First-principles data

Cd$_2$C (Fm$\bar{3}$m)
functional: GGA-PBEsol
density: 8.100 g/cc
mean nearest-neighbour distance: 2.508 Å
lattice parameter a: 5.791 Å
average distance from the Cd site to its 4 nearest neighbors: 2.508 Å

NaSbF$_6$ (Fm$\bar{3}$m), under an applied pressure of 2.5 GPa
functional: r²SCAN
density: 3.250 g/cc
mean nearest-neighbour distance: 1.918 Å
minimum distance from Sb to its nearest neighbors: 1.883 Å
longest center-to-vertex distance in the Sb coordination polyhedron: 1.883 Å

Sn$_3$Si$_5$ (P$\bar{4}$m2)
functional: GGA-PBEsol
density: 4.117 g/cc
mean nearest-neighbour distance: 2.514 Å
lattice parameter a: 4.132 Å
length of lattice vector c: 11.73 Å
average distance from the Sn site to its 4 nearest neighbors: 2.574 Å

WRuN (P4/nmm)
functional: GGA-PBEsol
density: 14.55 g/cc
mean nearest-neighbour distance: 2.296 Å
lattice parameter a: 2.805 Å
length of lattice vector c: 8.671 Å
average distance from the W site to its 5 nearest neighbors: 2.134 Å

Al2BAs3 (I-4m2)
functional: GGA-PBEsol
density: 4.083 g/cc
mean nearest-neighbour distance: 2.301 Å
lattice parameter a: 3.764 Å
length of lattice vector c: 16.62 Å
average distance from the As site to its 4 nearest neighbors: 2.342 Å

MoCu (P4/mmm)
functional: r²SCAN
density: 9.762 g/cc
mean nearest-neighbour distance: 2.572 Å
lattice parameter a: 2.572 Å
length of lattice vector c: 4.102 Å
average distance from the Mo site to its 12 nearest neighbors: 2.685 Å

CsCl-type PdCu, -2% strain applied along the [110] axis
functional: GGA-PBEsol
density: 10.90 g/cc
mean nearest-neighbour distance: 2.554 Å
minimum distance from Cu to its nearest neighbors: 2.554 Å
longest center-to-vertex distance in the Cu coordination polyhedron: 2.572 Å
mean strain normal to the load axis: 0.847 %

rock-salt LuS
functional: GGA-PBEsol
density: 9.205 g/cc
mean nearest-neighbour distance: 2.653 Å
lattice parameter a: 5.306 Å
average distance from the Lu site to its 6 nearest neighbors: 2.653 Å
experimental value: a = 5.355 Å (NaCl type, 298 K)

Sc$_2$BGe$_2$ (I4/mmm)
functional: r²SCAN
density: 4.243 g/cc
mean nearest-neighbour distance: 2.234 Å
lattice parameter a: 3.866 Å
length of lattice vector c: 12.88 Å
Ge-site bond distance averaged over the first neighbor shell: 1.941 Å

Zn$_2$Pb (Fm$\bar{3}$m)
functional: GGA-PBEsol
density: 8.104 g/cc
mean nearest-neighbour distance: 2.823 Å
lattice parameter a: 6.519 Å
average distance from the Zn site to its 4 nearest neighbors: 2.823 Å

YB$_6$ (Pm$\bar{3}$m), under biaxial strain of +1.5% in the (001) plane
functional: r²SCAN
density: 3.631 g/cc
mean nearest-neighbour distance: 1.842 Å
minimum distance from Y to its nearest neighbors: 3.026 Å
longest center-to-vertex distance in the Y coordination polyhedron: 3.046 Å
ε$_⊥$ (normal to the (001) plane): -0.182 %
experimental value: unstrained YB6 (Pm-3m): density = 3.7 g/cm³

K$_3$AgCl$_4$ (Pm$\bar{3}$m)
functional: GGA-PBEsol
density: 2.790 g/cc
mean nearest-neighbour distance: 3.011 Å
lattice parameter a: 6.022 Å
mean interatomic distance between silver and its 6 nearest neighbouring atoms: 3.011 Å
mean interatomic distance between potassium and its 6 nearest neighbouring atoms: 3.011 Å

beta-MgPd3 (Pm-3m)
functional: GGA-PBEsol
density: 9.576 g/cc
mean nearest-neighbour distance: 2.762 Å
lattice parameter a: 3.906 Å
average distance from the Mg site to its 12 nearest neighbors: 2.762 Å

TaMoN (P3m1)
functional: GGA-PBEsol
density: 12.72 g/cc
mean nearest-neighbour distance: 2.120 Å
lattice parameter a: 3.068 Å
length of lattice vector c: 4.655 Å
average distance from the Ta site to its 3 nearest neighbors: 2.137 Å

MoSb (P$\bar{6}$m2)
functional: GGA-PBEsol
density: 9.380 g/cc
mean nearest-neighbour distance: 2.711 Å
lattice parameter a: 3.526 Å
length of lattice vector c: 3.580 Å
average distance from the Sb site to its 6 nearest neighbors: 2.711 Å

CuAl$_3$ (I4/mmm)
functional: GGA-PBEsol
density: 4.062 g/cc
mean nearest-neighbour distance: 2.750 Å
lattice parameter a: 3.889 Å
length of lattice vector c: 7.812 Å
average distance from the Cu site to its 12 nearest neighbors: 2.754 Å

CaSe (P6$_3$/mmc)
functional: GGA-PBEsol
density: 3.181 g/cc
mean nearest-neighbour distance: 2.868 Å
lattice parameter a: 4.968 Å
length of lattice vector c: 5.815 Å
average distance from the Ca site to its 4 nearest neighbors: 2.878 Å
experimental value: CaSe (Fm-3m): density = 3.8 g/cm³

Ca3NSb (Pm-3m), -0.8% uniaxial strain along [001]
functional: GGA-PBEsol
density: 3.857 g/cc
mean nearest-neighbour distance: 2.592 Å
minimum distance from Ca to its nearest neighbors: 2.382 Å
longest center-to-vertex distance in the Ca coordination polyhedron: 2.405 Å
mean strain normal to the load axis: 0.120 %

AlGaP$_2$ (P$\bar{4}$m2)
functional: GGA-PBEsol
density: 3.246 g/cc
mean nearest-neighbour distance: 2.361 Å
mean interatomic distance between aluminum and its 4 nearest neighbouring atoms: 2.363 Å
mean interatomic distance between gallium and its 4 nearest neighbouring atoms: 2.361 Å

Ca$_3$Ga$_3$SnGe$_2$H$_3$ (R3)
functional: GGA-PBEsol
density: 4.622 g/cc
mean nearest-neighbour distance: 2.093 Å
lattice parameter a: 7.239 Å
length of lattice vector c: 14.16 Å
mean interatomic distance between germanium and its 3 nearest neighbouring atoms: 2.461 Å
mean interatomic distance between tin and its 3 nearest neighbouring atoms: 2.621 Å

Sc$_2$AlN$_3$ (P$\bar{3}$m1)
functional: GGA-PBEsol
density: 4.296 g/cc
mean nearest-neighbour distance: 2.155 Å
lattice parameter a: 3.078 Å
length of lattice vector c: 7.485 Å
average distance from the Al site to its 6 nearest neighbors: 2.103 Å

NaS$_4$I (I4$_1$/amd)
functional: r²SCAN
density: 2.622 g/cc
mean nearest-neighbour distance: 2.359 Å
lattice parameter a: 6.180 Å

ScAuGe (F-43m)
functional: GGA-PBEsol
density: 8.786 g/cc
mean nearest-neighbour distance: 2.683 Å
lattice parameter a: 6.195 Å
average distance from the Ge site to its 4 nearest neighbors: 2.683 Å

Na$_2$IF (P4/mmm)
functional: GGA-PBEsol
density: 3.150 g/cc
mean nearest-neighbour distance: 2.899 Å
mean interatomic distance between iodine and its 6 nearest neighbouring atoms: 2.935 Å
mean interatomic distance between fluorine and its 6 nearest neighbouring atoms: 2.935 Å

L21 ZrPd$_2$Al
functional: GGA-PBEsol
density: 8.445 g/cc
mean nearest-neighbour distance: 2.765 Å
lattice parameter a: 6.385 Å
average distance from the Zr site to its 8 nearest neighbors: 2.765 Å
experimental value: a = 6.394 Å (polycrystal, powder X-ray diffraction)

marcasite-type FeP2 (Pnnm)
functional: GGA-PBEsol
density: 5.301 g/cc
mean nearest-neighbour distance: 2.215 Å
lattice parameter a: 4.923 Å
unit cell dimension b: 5.584 Å
length of lattice vector c: 2.684 Å
average distance from the Fe site to its 6 nearest neighbors: 2.225 Å
experimental value: density = 5.11 g/cm³ (loellingite, 298 K), a = 4.99 Å (oP6, on the paper's own axes)

InP, -2.25% strain applied along the [001] axis
functional: GGA-PBEsol
density: 4.797 g/cc
mean nearest-neighbour distance: 2.541 Å
minimum distance from In to its nearest neighbors: 2.541 Å
longest center-to-vertex distance in the In coordination polyhedron: 2.541 Å
mean strain normal to the load axis: 0.820 %
experimental value: unstrained InP (F-43m): density = 4.8 g/cm³ (given as specific gravity)

PtCoNiAl$_3$ (P4mm)
functional: GGA-PBEsol
density: 8.768 g/cc
mean nearest-neighbour distance: 2.496 Å
lattice parameter a: 2.839 Å
length of lattice vector c: 9.252 Å
average distance from the Pt site to its 8 nearest neighbors: 2.665 Å

Li$_6$BiSb (Pmmn), superlattice period 2 + 2
functional: r²SCAN
density: 4.282 g/cc
mean nearest-neighbour distance: 2.835 Å
unit cell dimension b: 6.615 Å
length of lattice vector c: 9.347 Å
mean interatomic distance between antimony and its 8 nearest neighbouring atoms: 2.850 Å
mean interatomic distance between bismuth and its 8 nearest neighbouring atoms: 2.875 Å

α-TiAu
functional: GGA-PBEsol
density: 12.38 g/cc
mean nearest-neighbour distance: 2.702 Å
lattice parameter a: 3.305 Å
length of lattice vector c: 6.014 Å
average distance from the Au site to its 9 nearest neighbors: 2.810 Å
experimental value: a = 3.33 Å (TiCu type (B11), room-temperature phase)

NiCuAl (P3m1)
functional: GGA-PBEsol
density: 6.864 g/cc
mean nearest-neighbour distance: 2.457 Å
lattice parameter a: 2.646 Å
length of lattice vector c: 5.952 Å
average distance from the Ni site to its 12 nearest neighbors: 2.559 Å

B2 YMg (Pm$\bar{3}$m)
functional: GGA-PBEsol
density: 3.542 g/cc
mean nearest-neighbour distance: 3.255 Å
lattice parameter a: 3.758 Å
average distance from the Mg site to its 8 nearest neighbors: 3.255 Å
experimental value: a = 3.796 Å (experiment quoted from Pearson's Handbook)